ScNi5 (F-43m, cubic) | r²SCAN | bulk modulus: 175 GPa
Sb2AsS2 (C2/m, monoclinic) | r2SCAN+rVV10 | volume: 24.6 Å³/atom; vs expt.: volume 24.04 Å³/atom (diffraction)
(210)-oriented HfCoGe surface (Pnma, orthorhombic) | r²SCAN | surface energy: 1.96 J/m2
Zn2SeS (R3m, rhombohedral) | r²SCAN | formation energy: -0.90 eV/atom
dicalcium germanate (Ca2GeO4) (P-3m1, trigonal) | r²SCAN | bulk modulus: 88 GPa
Ag2NiF4 (P21/c, monoclinic) | HSE | calculated band gap: 2.63 eV
(10-11)-oriented HfNbInC surface (P63mc, hexagonal) | r²SCAN | surface energy: 2.02 J/m2
Ti4MoC5 (P63/mmc, hexagonal), double counting: fixed, bands: pbesol, kelvin: 600 | PBEsol+DMFT at 600 K with a fixed double counting | magnetic ions' share of the states at the poorer edge of the gap by DMFT, taken as 0 if there is no gap or a wide band sets it: 0.00 %
MnCo4Ge6 (I-42m, tetragonal) | r²SCAN (remark: the magnetic order is undecided) | largest atomic moment: 4.27 μB | magnetisation: 0.37 T | size of the spin polarisation at Fermi level: 0.00 % | lead of parallel spins over the best other order: 3.7 meV per magnetic atom
Sb2O5 (C2/c) | HSE | calculated band gap: 2.33 eV; vs expt.: Sb2O5 (phase not stated): band gap 3.0 eV (anodic passive film on the metal)
RbGd2CuTe4 (Cmcm), (130) surface | r²SCAN | surface energy: 0.33 J/m2
Zn8Te7S (F-43m, cubic) | HSE | calculated band gap: 1.68 eV